First-principles data

With WC, we obtain for MgSnN2 (magnesium tin nitride) [P3m1] (-0.8% biaxial strain in the (11-20) plane) an atomic volume of 14.3 A^3/atom.

Calculations on Na12Hg2CuAgO8 [Amm2] with MACE-MPA-0 (machine-learned potential) (remark: without LO-TO splitting) yield a highest phonon wavenumber at q = 0 (without LO–TO splitting) of 589 cm-1.

Calculations on TaHfSr2O6 [P4/mcc] with DFT (PBE) yield a formation enthalpy of -3.11 eV/atom.

Calculations on KLiHI [P4mm] (+1.5% biaxial strain in the (100) plane) with DFT (PBE) (remark: doubtful) yield a hole effective mass (harmonic mean over directions) of 0.707 m_e.

With PET-OMat-S (machine-learned potential), we obtain for ScSb (scandium antimonide) [Fm-3m] (on the lattice of ScBi) a bulk modulus K of 50 GPa. Experimentally, ScSb (Fm-3m) has a bulk modulus of 58 GPa (powder, synchrotron X-ray diffraction under pressure).

With SevenNet-0 (machine-learned potential), we obtain for Ga6AsN5 [P31m] (remark: without LO-TO splitting) a highest phonon wavenumber at q = 0 (without LO–TO splitting) of 477 cm-1.

With DFT-LDA, we obtain for FeSi-type ruthenium monosilicide [P2_13] an a-axis lattice constant of 4.664 Å, a theoretical density of 8.456 g/cm^3, a nearest-neighbor distance averaged over all atoms of 2.364 Å and a shortest interatomic distance involving Ru of 2.364 Å. Experimentally, it has a = 4.701 Å (powder) and a density of 8.25 g/cm³ (FeSi type).

With MACE-MPA-0+D3(BJ) (machine-learned potential), we obtain for Ga2TeSe [R3m] an atomic volume of 27.0 A^3/atom.

Calculations on CoNiSi4 [P4/mmm] with DFT (PBE) yield a formation enthalpy of -0.45 eV/atom.

With DFT (PBE), we obtain for wurtzite indium(III) arsenide [P6_3mc] an a-axis lattice constant of 4.368 Å, a unit-cell edge length c of 7.176 Å, a theoretical density of 5.314 g/cm^3 and a nearest-neighbor distance averaged over all atoms of 2.678 Å. As measured, it has a = 4.274 Å (wurtzite). As measured, InAs (cubic -43m, F-43m) has a density of 5672 kg/m³.

With HSE06 hybrid DFT, we obtain for In2SeS [Amm2] (remark: doubtful: it includes the strain energy of another functional's geometry) an energy difference ΔE with respect to the Pm ordered configuration of 4.067 meV/atom.

Calculations on Pb2BiNbO6 [I4/m] with r2SCAN meta-GGA yield a theoretical density of 9.005 g/cm^3, a nearest-neighbor distance averaged over all atoms of 2.151 Å, an a-axis lattice constant of 5.899 Å, a unit-cell edge length c of 8.608 Å and an average nearest-neighbor distance at the 8-coordinate Pb site of 2.788 Å.